crystal & symmetry & theory & shear modulus [GPa] & elastic modulus [GPa] & Poisson's ratio σ & density [g/cm^3] & B [GPa] & universal anisotropy & expt. \\
\hline
La7Y & Fm-3m & r2SCAN meta-GGA & 12.7 & 32.6 & 0.28 & 6.02 & 25.0 & 0.69 & - \\
CrMgS$_{4}$Y & No. 74 & r2SCAN meta-GGA & 28.5 & 75.5 & 0.32 & 3.21 & 71.6 & 0.59 & - \\
distrontium cerate & No. 55 & r2SCAN meta-GGA & 50.0 & 129 & 0.29 & 5.51 & 101 & 0.46 & - \\
ZnCr2Se4 & Fd-3m & r2SCAN meta-GGA & 37.6 & 97.4 & 0.29 & 5.51 & 78.5 & 0.25 & density = 5.55 g/cm³ (spinel, X-ray), bulk modulus = 74.2 GPa (powder, 300 K, synchrotron XRD in diamond anvil cell) \\
Ca$_{2}$Rh & No. 12 & r2SCAN meta-GGA & 16.6 & 43.2 & 0.31 & 3.79 & 35.2 & 1.2 & - \\
GeNi$_{6}$Sn & No. 123 & r2SCAN meta-GGA & 89.2 & 233 & 0.31 & 9.57 & 199 & 0.39 & - \\
CSe$_{3}$Y$_{4}$ & No. 65 & r2SCAN meta-GGA & 58.6 & 144 & 0.23 & 5.65 & 88.2 & 0.40 & - \\
KPrTe$_{2}$ & No. 166 & r2SCAN+rVV10 & 18.6 & 46.1 & 0.24 & 4.83 & 29.4 & 0.99 & - \\
BNb$_{4}$Si & No. 124 & r2SCAN meta-GGA & 135 & 335 & 0.24 & 7.58 & 213 & 0.12 & - \\
IrScZn & No. 63 & r2SCAN meta-GGA & 54.6 & 145 & 0.33 & 10 & 141 & 0.23 & - \\
SnOF2 & P21 & r2SCAN meta-GGA & 45.0 & 115 & 0.28 & 5.72 & 80.4 & 0.70 & SnOF2 (cubic): density = 4.77 g/cm³ \\
ScMo2 & Fd-3m & r2SCAN meta-GGA & 53.1 & 144 & 0.36 & 7.24 & 168 & 0.11 & - \\
H$_{3}$KO$_{6}$Se$_{2}$ & No. 14 & r2SCAN+rVV10 & 15.9 & 38.7 & 0.21 & 3.25 & 21.8 & 0.82 & H3KO6Se2 (I, Pbcn): density = 3.01 g/cm³ (298 K) \\
monazite-type calcium sulfate & - & r2SCAN meta-GGA & 37.6 & 96.9 & 0.29 & 3.17 & 75.3 & 0.34 & CaSO4 (anhydrite II, Cmcm): density = 2.95 g/cm³; CaSO4 (anhydrite, Cmcm): shear modulus = 29.1 GPa, Young's modulus = 87 GPa, Poisson's ratio = 0.28, bulk modulus = 54 GPa \\
NiPSc$_{2}$ & No. 11 & r2SCAN meta-GGA & 68.6 & 171 & 0.25 & 4.44 & 112 & 0.11 & - \\
Ge$_{4}$IrLa$_{2}$Ru & No. 38 & r2SCAN meta-GGA & 36.0 & 97.3 & 0.35 & 8.58 & 108 & 0.85 & - \\
C$_{20}$H$_{22}$Mo$_{2}$N$_{2}$O$_{8}$ & No. 2 & r2SCAN+rVV10 & 7.7 & 19.5 & 0.26 & 1.97 & 12.8 & 3.9 & - \\
BaO$_{12}$Sr$_{2}$Y$_{6}$ & No. 174 & r2SCAN meta-GGA & 65.2 & 166 & 0.27 & 5.47 & 120 & 0.14 & - \\
Ir$_{3}$PdSn$_{4}$ & No. 10 & r2SCAN meta-GGA & 54.2 & 146 & 0.34 & 12.3 & 154 & 1.7 & - \\
C$_{18}$H$_{20}$CoN$_{4}$O$_{6}$ & No. 2 & r2SCAN+rVV10 & 7.8 & 21.1 & 0.35 & 1.71 & 21.4 & 4.3 & - \\
Co$_{2}$Hf$_{2}$In & No. 127 & r2SCAN meta-GGA & 69.6 & 177 & 0.28 & 11.5 & 131 & 0.31 & - \\
In$_{3}$Mg$_{2}$Zn & No. 8 & r2SCAN meta-GGA & 11.3 & 31.4 & 0.38 & 5.69 & 44.1 & 1.4 & - \\
NiS$_{4}$V$_{2}$ & No. 12 & r2SCAN meta-GGA & 54.9 & 134 & 0.22 & 4.26 & 80.5 & 0.19 & - \\
Ni$_{5}$P$_{4}$Ti$_{3}$ & No. 6 & r2SCAN meta-GGA & 87.8 & 230 & 0.31 & 6.47 & 199 & 0.11 & - \\